First-principles data

cubic antiperovskite SnBa3O
functional: r2SCAN meta-GGA
volume: 32.6 A^3/atom
measured: volume = 32.34 Å³/atom (diffraction)

Zn3STe2 [Imm2]
functional: GGA-PBEsol
volume: 24.7 A^3/atom